Simulation summary

* LaZnSi (space group I41md, tetragonal): HISS cell volume per atom 22.5 Å³ per atom
* RbKPo (space group I-4m2): PBEsol+SOC (remark: doubtful: it includes the strain energy of another functional's geometry) ΔE_mix vs. Fm-3m K2Po and Fm-3m Rb2Po 5.261 meV atom⁻¹
* C11b Zr2Pd: PET-MAD-S 1.6 (machine-learned potential) cell volume per atom 20.1 Å³ per atom; vs experimental value: volume 19.87 Å³/atom (diffraction)
* YAgSe2 (space group P3m1, trigonal): DFT (r2SCAN) heat of formation -1.43 eV atom⁻¹
* Pb2HgSTe2 (space group P-3m1, trigonal): DFT (r2SCAN) heat of formation -0.37 eV atom⁻¹
* Sr2Cr3As2O2 (space group I-4m2, tetragonal), at 4 GPa: r2SCAN+rVV10 magnetic moment per atom 0.34 μB per atom
* BiSbTe3 (space group P21/m, monoclinic): PBE0-1/3 (remark: doubtful: the k-mesh, or the interpolation on it, may be too coarse) calculated smallest valence-to-conduction band gap at the same k-point 1.740 eV
* RbLuS2 (space group P63/mmc, hexagonal), on the lattice of RbScS2: PET-OMat-S (machine-learned potential) minimum optical phonon frequency ω_min at the Γ point (imaginary modes negative) 40.47 cm⁻¹
* TaRuCoMg (space group F-43m), on the lattice of TaRuCoZn: DFT-PBEsol (remark: doubtful) direction-averaged ρλ 44.54 10⁻¹⁶ Ω m²
* Zr2VMn (space group R-3m, rhombohedral): optB86b-vdW density of states within about 0.4 eV of the Fermi energy 1.259 states/eV per atom, maximum site-projected spin moment 1.770 Bohr magnetons
* rock-salt GaTe, +2.25% biaxial strain in the (001) plane, other dimensions held: optB88-vdW (remark: without LO-TO splitting) top zone-centre optical mode 81 cm⁻¹; vs experimental value: unstrained GaTe (C2/m): highest zone-centre phonon 284 cm⁻¹ (Raman scattering)
* Ba2Pt (space group R-3m, rhombohedral): DFT (r2SCAN) cell volume per atom 46.0 Å³ per atom
* ZnRhIn2 (space group P4/mmm): DFT-PBEsol calculated energy gap 0.00 eV
* SnGe (space group C2/m), at 6 GPa: DFT-PBEsol density of states within about 0.2 eV of the Fermi energy 0.018 states/eV per atom
* K2CaH3F (space group Immm, orthorhombic), +1% biaxial strain in the (001) plane: hybrid DFT (HSE06) (remark: without LO-TO splitting) top zone-centre optical mode 1201 cm⁻¹
* TiW2 (space group I4/mmm): DFT (r2SCAN) ρ0λ within the basal plane 5.722 10⁻¹⁶ Ω m², bulk resistivity × MFP, c direction 12.62 10⁻¹⁶ Ω m², relative total energy (P-3m1 phase taken as zero) 30.73 meV atom⁻¹
* Sc2SiGeSe6 (space group R3), -3% biaxial strain in the (0001) plane: rVV10 cell volume per atom 24.2 Å³ per atom
* La3BiO6 (space group R-3, rhombohedral): SCAN+rVV10 heat of formation -3.15 eV atom⁻¹
* Al4N3P (space group P3m1, trigonal), at 3 GPa: r2SCAN+SOC cell volume per atom 12.2 Å³ per atom
* Sc2PSe (space group P4/mmm): WC density of states within about 0.2 eV of the Fermi energy 0.388 states/eV per atom, mean magnitude of the group velocity on the Fermi surface 6.342 10⁵ m/s
* cubic Mn3Ga (space group Fm-3m, cubic): optB86b-vdW minimum optical phonon frequency ω_min at the Γ point (imaginary modes negative) 126.4 cm⁻¹
* In3SbS3 (space group Cm, monoclinic): AM05 cell volume per atom 31.5 Å³ per atom
* ordered Mg0.25Cd0.5Hg0.25Se (space group I-42m, tetragonal), +2.4% biaxial strain in the (001) plane: hybrid DFT (HSE06) minimum optical phonon frequency ω_min at the Γ point (imaginary modes negative) 39.91 cm⁻¹
* BaIrGe2 (space group R-3m, rhombohedral): DFT-PBEsol elastic constant C13 53.24 GPa, elastic constant C33 99.47 GPa, elastic constant C44 45.12 GPa, Poisson's ratio (Hill) 0.323, longitudinal sound speed in the polycrystalline material 3.852 km/s, shear sound speed (polycrystalline) 1.970 km/s